DFT results

At the PBEsol level, an orthorhombic ordered W₀.₅Mo₀.₅O₂(100) slab (space group No. 65) (10.5 Å slab) shows a work function of 5.1 eV.
At the PBE level, a film, in (010) orientation, of TiGeSi (thickness: approx. 9 Å, indexing: ordered cell, substitution: Pd for outermost Ge) shows a work function of 4.3 eV.
According to MACE-MPA-0 (machine-learned potential), orthorhombic Ag₂GeS₃ (space group No. 36) has a volume of 23 Å³ per atom. In experiments on it, the volume is 22.06 Å³/atom (diffraction).
According to PBEsol, triclinic ordered BaSi₀.₂₅Ge₀.₇₅O₃ (space group No. 1) has an energy of mixing from BaGeO3 and BaSiO3 in the P212121 structure of 2.363 meV/atom and a hole mass (harmonic mean over directions) of 3.555 m_e.
According to PBEsol, a tetragonal CoAgAl₂(110) slab (space group No. 123) (4.0 Å slab) has a density of states within about 0.2 eV of the Fermi level of 0.681 states/eV per atom and a largest spin moment on one atom of 0.521 μB.
According to PBEsol, a neutral vacant Al site in hexagonal AlVC₂ (space group No. 186) (32-site supercell) has a mean outward shift of the defect site's first shell of neighbours of 0.097 Å and a largest shift of a host atom of 0.120 Å.
At the r²SCAN level, an ultrathin sheet of ordered ZrSTe₀.₇₅Se₀.₂₅ shows a work function of 5.2 eV.
According to r²SCAN, an orthorhombic CoNiGeSi(110) slab (space group No. 25) (4.4 Å slab) has a work function of 4.9 eV.